Calculated properties

crystal	symmetry	system	measured	functional	remark	result
calcium cobalt nickel phosphide (Ca₂CoNi₃P₄)	P4̄m2	-	-	PET-OMat-S (machine-learned potential)	-	bulk modulus 119 GPa
C₆FI₂N₃O₆	C2	at 1 GPa	-	HSE06+D3	-	computed smallest direct gap 2.987 eV
L10 VRh	-	-	volume = 13.58 Å³/atom (diffraction)	PBEsol	-	volume 13 Å³ per atom
manganese telluride (MnTe)	P4₂/mnm	-	MnTe (P63/mmc): formation enthalpy = -109 kJ/mol (at 298 K, from electromotive forces at 300–450 K)	rMS-RPBEl	not the ground state; doubtful: it includes the strain energy of another functional's geometry	formation energy -0.3 eV per atom
C₈H₈I₄	P2₁/c	+3% uniaxial strain along [010], other dimensions held	-	DSH	-	computed smallest direct gap 4.723 eV
ZrSeS	P4̄m2	+1% uniaxial strain along [100], other dimensions held	ZrSeS (P-3m1): band gap = 1.46 eV (single crystal, n-type, approximate)	HSE06	-	computed band gap 0.8 eV
thallium telluride (TlTe₂)	C2/m	-	-	PBEsol	-	density of states within about 0.2 eV of the Fermi level 0.167 states/eV per atom
zirconium sulfide (ZrS₃)	Cmcm	at 3 GPa	-	HSE06+D3	-	mean electron effective mass 0.71 electron masses
hafnium germanide (Hf₂Ge)	I4/mcm	+3% uniaxial strain along [110]	-	r²SCAN	-	density of states within about 0.2 eV of the Fermi level 0.377 states/eV per atom; uniaxial stress, positive in tension 6.048 GPa
AuCu₂Al intermetallic	F4̄3m	-	-	PBEsol	-	volume 14 Å³ per atom
C₃H₉Br₂ISe	C2/c	-	-	PBEsol	without LO-TO splitting	highest zone-center phonon frequency 3089 cm⁻¹
magnesium silver aluminum selenide (MgAgAlSe₃)	Cm	Cm order with 57% unlike pairs	-	SevenNet-l3i5+D3(BJ) (machine-learned potential)	-	volume 25 Å³ per atom